DFT results

DFT-r2SCAN run on Cs3RbNi2O4 (space group Amm2) finished: average volume per atom = 25 Å³ per atom
DFT-PBEsol run on CsNaCdS2 (space group I-4m2, no. 119) (remark: without LO-TO splitting) finished: highest-frequency Γ mode without LO–TO splitting = 289 cm^-1
r2SCAN+D3(BJ)-ATM run on Ba2In2O5 (space group Ima2) finished: calculated bandgap = 1.4 eV [experiment: optical gap 2.94 eV (at an unstated temperature, by diffuse reflectance spectroscopy, on a polycrystal)]
mBEEF run on La3GaO (space group Pm-3m, no. 221) finished: formation energy = -1.5 eV per atom
LC-ωPBE run on 2H-WS2, +1% uniaxial strain along [11-20] finished: calculated lowest direct band-gap energy E_dir = 5.987 eV [experiment: unstrained WS2 (P63/mmc): smallest direct gap 2.0 eV (300 K, A exciton transition energy, exciton binding not added)]
DFT-r2SCAN run on SrY2F8 (space group C2/m, no. 12) finished: formation energy = -4.4 eV per atom
SevenNet-0 (machine-learned potential) run on MgCd4O5 (space group I4/m, no. 87), +1% biaxial strain in the (100) plane finished: average volume per atom = 13 Å³ per atom
DFT-PBEsol run on SrZnInAl2 (space group Imm2, no. 44), on the lattice of SrZnInGa2 finished: density of states N(E) averaged over approximately E_F ± 0.2 eV = 0.286 states/eV per atom, unscreened plasma energy averaged over polarisation directions = 4.830 eV, product of resistivity and electron mean free path, averaged over directions = 18.41 10⁻¹⁶ Ω m²
DFT-HSE06 run on HfZr3Ta2Nb2Ge4 (space group C2, no. 5) finished: formation energy = -0.8 eV per atom
DFT-r2SCAN run on K3H2F (space group P-3m1, no. 164) finished: calculated bandgap = 4.0 eV
DFT-PBEsol run on Ba2AgAs (space group Fm-3m, no. 225) (remark: doubtful) finished: mean electronic dielectric constant ε_∞ = 29.36, directionally averaged lattice thermal conductivity κ_L at room temperature = 1.000 W m⁻¹ K⁻¹, κ_l,avg (300 K, no isotope scattering) = 1.001 W m⁻¹ K⁻¹, polarization-averaged long-wavelength refractive index = 5.419
rVV10 run on AsSBr (space group P-1, no. 2) finished: electron effective mass m* = 0.33 m₀
DFT-r2SCAN run on TaVGa (space group Imma, no. 74), +0.5% biaxial strain in the (100) plane finished: average volume per atom = 15 Å³ per atom
DFT-PBEsol run on Zr2PtCuAl4 (space group Amm2, no. 38) finished: θ_D from the mean sound velocity = 404.8 K
DFT-PBEsol run on Nb3Co2Ga3 (space group P-62m, no. 189) finished: magnetization M = 0.2 Bohr magnetons per atom
DFT-PBEsol run on Au3SnSb2 (space group Fmmm, no. 69) finished: average volume per atom = 23 Å³ per atom